Ac, (110)-oriented slab, t ≈ 10 Å, outermost Ac atoms replaced with Y by PBEsol -> ⟨dNN⟩ 3.576 Å, geometric thickness (center to center of the outermost atoms) 6.958 Å, separation between a replacement atom and the closest atom in the rest of the thin film 3.479 Å
(010)-oriented InAl2As3 surface (Imm2, no. 44), slab thickness = 12.4 Å by PBE -> ionization potential 5.1 eV
CdMn3Te4 (P-3m1, no. 164) by r2SCAN (remark: not the ground state; doubtful: it includes the strain energy of another functional's geometry) -> formation enthalpy -0.4 eV/atom
4H-Ag (P63/mmc, no. 194) by PBEsol -> V/N 17 Å³ per atom [experiment: volume = 18.04 Å³/atom (diffraction)]